compound & symmetry & case & method & remark & result & expt. \\
\hline
orthorhombic ScTaPt₂Ga₂ & Pmc2₁ & - & r²SCAN & - & density of states N(E) averaged over approximately E_F ± 0.4 eV 0.593 states/eV per atom & - \\
β-quartz GeO2 & P6222 & - & GGA-PBE & doubtful: it includes the strain energy of another functional's geometry & heat of formation -1.48 eV atom⁻¹ & GeO2 (hexagonal, P3121): formation enthalpy -537.6 kJ/mol \\
GeSi3 & P-3m1 & Sb substituting for Ge, 1 in 8 & r²SCAN & - & computed widest gap in the density of states around E_F 0.403 eV; computed E_LUMO − E_HOMO 0.000 eV & - \\
trigonal Zr₂NbC₂N & P3̄m1 & Ta atom occupying a Nb lattice site, sublattice concentration 1/4 & LDA & - & density of states N(E) averaged over approximately E_F ± 0.4 eV 0.268 states/eV per atom & - \\
rutile SnO2 & P42/mnm & (100) surface, 7.2 Å film & revPBE & - & valence band maximum below the vacuum level 7.83 eV & SnO2 (rutile, P42/mnm): ionisation energy 8.5 eV \\
monoclinic MgCd₃S₂Se₂ & Cm & - & GGA-PBEsol & doubtful & orientationally averaged electronic relative permittivity ε_r,∞ 6.400 & - \\
ε-Ag₃Sn (100) & Pmmn & d_slab = 9.8 Å & r²SCAN+D3(BJ)+SOC & doubtful: it includes the strain energy of another functional's geometry & surface energy per unit area 0.99 J/m^2 & - \\
diaspore (HAlO₂) & Pnma & (110)-oriented surface, d_slab = 4.1 Å & PBE+D4 & - & valence band maximum below the vacuum level 6.56 eV & - \\
monoclinic SnGeSi₂O₈ & C2 & - & r²SCAN & - & B_0 16 GPa & - \\
Sc2AlN3 & P-3m1 & - & GGA-PBEsol & - & a-axis lattice constant 3.078 Å; length of lattice vector c 7.484 Å & - \\
tetragonal Na₄MgAu & I422 & Mn atom occupying a Mg lattice site, sublattice concentration 1/4 & BLYP & - & density of states N(E) averaged over approximately E_F ± 0.4 eV 0.431 states/eV per atom; spin polarization around the Fermi energy -13.73 %; total spin moment m_s of the cell 4.127 μB; maximum site-projected spin moment 4.200 μB & - \\
tetragonal TaNb₂C₃ (001) & I4/mmm & d_slab = 6.7 Å & PBEsol+SOC & - & workfunction 3.54 eV & - \\
CsRbSnClI5 & Imm2 & - & GGA-PBEsol & - & Γ-point frequency of the computational cell's topmost phonon branch 262.1 cm-1 & - \\
hexagonal Sr₆AlGaN₆ & P6̄ & neutral N vacancy (next to 1 Ga), 28-atom simulation cell & PBE+D3(BJ) & - & computed widest gap in the density of states around E_F 0.711 eV; computed E_LUMO − E_HOMO 0.000 eV & - \\
marcasite chromium diantimonide & - & - & GGA-PBE & - & density of states N(E) averaged over approximately E_F ± 0.2 eV 0.557 states/eV per atom; spin polarization around the Fermi energy -75.66 %; maximum site-projected spin moment 2.225 μB & ordered moment 1.94 μB (marcasite/loellingite type, for Cr, 4 K, neutron diffraction) \\
HfZr2N3 & P-3m1 & (10-10) surface, 11.1 Å film & GGA-PBEsol & - & workfunction 3.83 eV & - \\
tetragonal PZT 50/50 & I4mm & - & GGA-PBE & - & a-axis lattice constant 5.623 Å; length of lattice vector c 9.206 Å & - \\
marcasite FeS2 & Pnnm & Cl substituting for S, under +2% of biaxial strain in the (001) plane, 1 in 16 & TPSS & - & computed widest gap in the density of states around E_F 0.314 eV; computed E_LUMO − E_HOMO 0.242 eV & - \\
monoclinic ordered Cd₀.₇₅Hg₀.₂₅S & Cm & - & SevenNet-l3i5 (machine-learned potential) & - & volume 26.5 Å3/atom & - \\
orthorhombic Hf₂Zr₃TiC₂N₄ & Amm2 & - & PET-OMat-S (machine-learned potential) & - & heat of formation -1.52 eV atom⁻¹ & - \\
cubic TaFeBi & F4̄3m & - & r²SCAN & - & electron band mass 0.38 m_e & - \\
hexagonal WVS₂Te₂ & P6̄m2 & - & HSE & - & maximum site-projected spin moment 0.962 μB & - \\
triclinic Bi₃SbSeTe₅ & P1 & Sn atom occupying a Bi lattice site (next to 1 Se and 5 Te), sublattice concentration 1/9 & PBE+D3(BJ) & - & a-axis lattice constant 4.311 Å; lattice parameter b 7.437 Å; length of lattice vector c 10.32 Å; avg. dopant–NN distance (6 neighbors) 3.062 Å; atomic volume change ΔΩ/Ω_0 -1.188 % & - \\
orthorhombic hafnium orthosilicate (010) & Cmmm & d_slab = 6.5 Å & HSE06@PBE & - & valence band maximum below the vacuum level 8.65 eV & - \\
NaCl-type tin(II) telluride (110) & - & d_slab = 9.0 Å & GGA-PBE & - & mean nearest-neighbour (NN) spacing 2.997 Å; geometric slab thickness excluding atomic radii 6.967 Å; shortest interatomic distance 2.995 Å & - \\
indium(III) phosphide & - & (110)-oriented film, thickness ≈ 8 Å & HSE & - & computed band gap 0.00 eV & - \\
trigonal TiSnS₃Se & P3m1 & As atom occupying a Se lattice site, sublattice concentration 1/4 & PBE+D3(BJ) & - & substitution energy E_sub 1.58 eV & - \\
monoclinic indium niobate (001) & - & d_slab = 10.4 Å & PW91 & - & valence band maximum below the vacuum level 6.81 eV & - \\
NaLiTa2O6 & R3 & Ti substituting for Ta (site 2 of 2), 1 in 8 & GGA-PBEsol & - & a-axis lattice constant 5.332 Å; length of lattice vector c 13.72 Å; avg. dopant–NN distance (6 neighbors) 1.963 Å; atomic volume change ΔΩ/Ω_0 -0.500 % & - \\
rhombohedral Mg₂TaMoO₆ & R3 & neutral Mg on the Ta site, 40-atom simulation cell & GGA-PBEsol & not the ground state & mean outward relaxation of the nearest neighbours around the defect 0.112 Å; max. displacement of host atoms 0.159 Å & - \\
cubic ordered Sn₀.₅Ge₀.₅ (110) & F4̄3m & 4.3-Å-thick slab passivated with hydrogen & LDA & - & computed band gap 1.40 eV & - \\
triclinic Ge₂Si & P1̄ & Sn atom occupying a Ge lattice site (site 3 of 4), sublattice concentration 1/16 & GGA-PBE & - & a-axis lattice constant 4.029 Å; lattice parameter b 6.980 Å; length of lattice vector c 10.64 Å; avg. dopant–NN distance (4 neighbors) 2.586 Å; atomic volume change ΔΩ/Ω_0 1.976 % & - \\